Simulation summary

Na14Tl(211) surface [No. 136]; r2SCAN meta-GGA; E_surf: 0.24 J/m^2
KAg3Zn2Cl8 [P21/m]; a hybrid's calculation of manganese's light (HSE06 ΔSCF on r2SCAN+U's structure, scaled to measurement); Eem(Mn²⁺): 2.28 eV
Ra5Hg3Sb [No. 65], no spin; r2SCAN+D4; calculated energy band gap: 0.00 eV
GeSiSe3(100) surface [No. 14]; r2SCAN+D4; ionization potential: 5.54 eV
Al4GeC4 [Pnnm], (100) surface; r2SCAN meta-GGA; electron work function: 4.10 eV
ZnGa2SiN4 [No. 31]; r2SCAN meta-GGA; lightest principal electron mass: 0.25 m0; largest principal value of the conduction-band effective mass tensor: 0.28 m0; vertical energy gap from the conduction band edge to the next band up: 2.36 eV; smallest vertical gap to the next band up among states near the conduction band edge: 2.22 eV; absolute CBM offset between spin channels: 0.00 eV; smallest principal effective mass of holes: 1.19 m0
Ti4Ru2RhPb2 [No. 139]; r2SCAN meta-GGA; cell volume per atom: 18.0 Å³/atom
RhSnCl5 [P21]; HSE06 hybrid DFT; calculated energy band gap: 3.25 eV
Li2CuGeS4 [I-42m], (100) surface; r2SCAN meta-GGA; E_surf: 0.43 J/m^2
K2Ba5Mg3H18 [No. 166]; r2SCAN meta-GGA; total magnetic moment per atom: 0.00 μB per atom
LiTa3Os4(02-21) surface [No. 166]; r2SCAN meta-GGA; electron work function: 4.08 eV
MgAlTaWN4(011) surface [No. 31]; r2SCAN meta-GGA (remark: may be polar); E_surf: 2.92 J/m^2